| crystal | space group | case | experiment | method | remark | volume [Å³/atom] |
|---|---|---|---|---|---|---|
| Hf2Ti2In2AlGa | Pmm2, orthorhombic | 1:1 superlattice | - | HSE12s+SOC | - | 18.7 |
| RuO2 | P42/mnm | - | volume = 10.45 Å³/atom (diffraction) | r²SCAN | - | 10.4 |
| Ni4GeSi | P4/mmm | - | - | MACE-MPA-0 (machine-learned potential) | - | 13.2 |
| TiRh4ZnCdAl | P4/mmm | 1 + 1 superlattice | - | GGA-PBEsol | - | 14.1 |
| AgAuIn4 | P-6m2, hexagonal | 3:3 superlattice | - | HSE | - | 22.9 |
| ZrTe | P-6m2, hexagonal | - | volume = 23.68 Å³/atom (diffraction) | DFT-LDA | - | 23.3 |
| ZrTiSi | P4/nmm | 1 + 1 superlattice | - | PET-MAD-S 1.6 (machine-learned potential) | - | 17.9 |
| HfCuGa | P6_3/mmc, hexagonal | - | - | r2SCAN+SOC | - | 15.9 |
| Au2MnRhS4 | P2, monoclinic | 1:1 superlattice | - | HISS | doubtful: the cell isn't fully relaxed | 18.1 |
| HgCdSSe | R3m, rhombohedral | - | - | GGA-PBEsol | - | 26.9 |
| BaCaPb | Pnma | - | - | r²SCAN | - | 38.9 |
| PdCuTe2Se2 | P2/m, monoclinic | 1:1 superlattice | - | SevenNet-0 (machine-learned potential) | - | 22.3 |